DFT results

[PBE+D3] AgCuAs2S2 (space group Pmn21): volume = 21.2 Å^3/atom
[PBEsol] Al2O3 (space group R-3), -1% uniaxial strain along [0001]: volume = 8.9 Å^3/atom [lab value: unstrained Al2O3 (R-3c): volume 8.49 Å³/atom (298 K, diffraction)]
[LAK] VPtS4 (space group P2/m): density of states N(E) averaged over approximately EF ± 0.2 eV = 0.364 states/eV per atom, degree of spin polarisation around EF = 71.80 %, largest single-site spin moment (m_max) = 1.283 μB
[r2SCAN] Mg5ZnO6 (space group P2/m), -3.6% uniaxial strain along [001]: calculated minimum direct energy gap = 4.527 eV
[vdW-DF-C09] Sn2ZnO3, two-dimensional crystal, +4% biaxial strain in its plane (remark: doubtful: it relaxed to a cell whose proportions differ from the given one's by over 8%): calculated band gap = 2.34 eV
[LAK] ilmenite NaSbO3 (space group R-3): volume = 12.9 Å^3/atom [lab value: volume 12.92 Å³/atom (diffraction)]
[PBEsol] Mg2ZrTiO6 (space group I4mm): conduction-band effective mass = 0.51 m₀
[HSE06@PBE] Sn2Ge2Se5S3, two-dimensional crystal: calculated minimum direct energy gap = 1.022 eV
[PBE] bcc Fe: bulk modulus = 193 GPa [lab value: bulk modulus 168.3 GPa (isothermal)]
[PBE] W4GeSi7 (space group Pm), +3.6% shear strain between [100] and [010]: mean distance to the closest neighbouring atom = 2.601 Å, shortest W nearest-neighbour distance = 2.590 Å, d_max from W to its first coordination shell = 2.709 Å
[PBE] HfTiN2 (space group P4/mmm), on the lattice of HfZrN2: density of states N(E) averaged over approximately EF ± 0.2 eV = 0.463 states/eV per atom, avg. Fermi velocity vF = 6.711 10⁵ m/s, Hill-averaged shear modulus GH = 127.2 GPa, aggregate Young's modulus Y (VRH) = 303.5 GPa, elastic stiffness coefficient c11 = 343.2 GPa, elastic stiffness coefficient c12 = 75.77 GPa
[PBEsol] TiVHg (space group I4mm): density ρ = 10.06 g/cm^3, mean distance to the closest neighbouring atom = 2.764 Å, unit-cell parameter a = 2.772 Å, unit cell dimension c = 12.86 Å, average distance from the Ti site to its 12 nearest neighbors = 2.852 Å